Simulation summary

AsGa$_2$InP$_2$ in #156, at p = 6 GPa by PET-MAD-S 1.6 (machine-learned potential) -> volume per atom 21.2 A^3/atom
Al$_2$O$_6$SrTi in #123 by CHGNet 0.3.0 (machine-learned potential) -> volume per atom 10.1 A^3/atom
TaWSi2C4 in P3m1, -1.6% biaxial strain in the (0001) plane by r2SCAN -> volume per atom 11.7 A^3/atom
ZnHgTe2 in P4/mmm by r2SCAN (remark: doubtful) -> volume per atom 26.1 A^3/atom
tetragonal BaO$_3$Ti, under uniaxial strain of -1.2% in the [001] direction by SevenNet-0+D3(BJ) (machine-learned potential) -> volume per atom 13.0 A^3/atom [lab value: unstrained BaO3Ti (P4mm): volume 12.81 Å³/atom (298 K, diffraction)]
KO$_8$Rb$_2$Ta in #121 by r2SCAN -> volume per atom 16.1 A^3/atom
Ge$_2$HfSi$_2$Ti in #5 by PBEsol -> volume per atom 15.6 A^3/atom
rutile NbO$_2$, at p = 2 GPa by PBEsol -> volume per atom 11.6 A^3/atom [lab value: NbO2 (I41/a) at ambient pressure: volume 11.69 Å³/atom (diffraction)]